Simulation summary

* cubic TiZrBa2O6 in Fm-3m: PBEsol conduction-band effective mass 0.59 mₑ
* NiAs-type MnSe in P63/mmc, (0001) biaxial strain, ε = +2%: PBE unit cell dimension a 3.860 Å, c-axis lattice parameter 6.069 Å, crystal density 5.680 g/cm^3, average nearest-neighbor distance 2.696 Å, shortest center-to-vertex distance in the Se coordination polyhedron 2.696 Å, d_max from Se to its first coordination shell 2.696 Å; vs expt.: unstrained MnSe (NiAs type, P63/mmc): a = 3.87, c = 6.3 Å (powder, 4.2 K, neutron diffraction); unstrained MnSe (cubic, Fm-3m): density = 5.45 g/cm³ (298 K)
* cubic perovskite CdCsF3: PBE unit cell dimension a 4.559 Å, crystal density 5.299 g/cm^3, average nearest-neighbor distance 2.468 Å, shortest center-to-vertex distance in the Cd coordination polyhedron 2.279 Å, d_max from Cd to its first coordination shell 2.279 Å; vs expt.: a = 4.467 Å (cubic perovskite, 300 K, synchrotron powder x-ray diffraction), density = 5.639 g/cm³ (perovskite (cubic), 298 K, X-ray)
* orthorhombic HfSeO5 in Pnma: r2SCAN (remark: doubtful) directional harmonic mean hole mass ⟨1/m_h*⟩⁻¹ 1.737 mₑ
* tetragonal Al4As3PO16 in I-4, uniaxial [001] strain of -3%: HSE06@PBE calculated band gap E_g 6.34 eV
* tetragonal PbCu2GeS4 in I-4, (001) biaxial strain, ε = -2.4%: r2SCAN cell volume per atom 21.4 Å³/atom
* trigonal WTiC in P3m1, (10-10) biaxial strain, ε = +2%: TPSS average electron speed at the Fermi level 2.236 10⁵ m/s
* Na4FeO3 in Cc, +1% uniaxial strain along [001]: revTPSS largest single-site spin moment (m_max) 3.360 μ_B
* tetragonal TiHfO4 in P-4m2, constrained to the HfZrO4 lattice: mBJ directional harmonic mean hole mass ⟨1/m_h*⟩⁻¹ 1.681 mₑ
* CsKF2 in P4/mmm: HSEsol calculated direct gap E_g,dir 7.026 eV
* face-centered cubic Cd: PET-MAD-S 1.6 (machine-learned potential) elastic tensor component C11 78.55 GPa, elastic tensor component C12 38.68 GPa, elastic tensor component C44 -2.51 GPa
* trigonal HgMgSe2 in P3m1: LDA E_f -0.70 eV/atom
* rhombohedral TiSc2BaO6 in R32: rigid-ion Morse (force field) cell volume per atom 13.2 Å³/atom
* trigonal Al4TeSe2S in P3m1: PBE+D3(BJ) crystal density 3.515 g/cm^3, average nearest-neighbor distance 2.474 Å, unit cell dimension a 3.773 Å, mean bond length between the Al site and its 4 nearest neighbours 2.499 Å
* tetragonal TaNbGaO6 in P42nm, at 7.5 GPa: PBE N(E) within ~0.4 eV of E_F 0.269 states/eV per atom
* hexagonal PdFe in P-6m2: PET-OMat-S (machine-learned potential) cell volume per atom 13.9 Å³/atom